Calculated properties

Experimentally, unstrained Cd2As2O7 (C2/m) has a volume of 13.55 Å³/atom (293 K, diffraction). Calculations on thortveitite-type cadmium pyroarsenate ((001) plane strained biaxially by -0.75%) with DFT (PBE) yield a volume of 14.4 Å³/atom.
Calculations on Y₂NiRuO₆ (P2₁/c, no. 14) with PBE+U yield an energy of formation of -2.68 eV/atom.
Calculations on SnZnO₂ (P4mm, no. 99) with PBE+D3 (remark: doubtful: it includes the strain energy of another functional's geometry) yield an energy of formation of -1.12 eV/atom.
Calculations on MnAl6 (Cmcm) with MS2 yield a density of states within about 0.4 eV of the Fermi level of 0.286 states/eV per atom.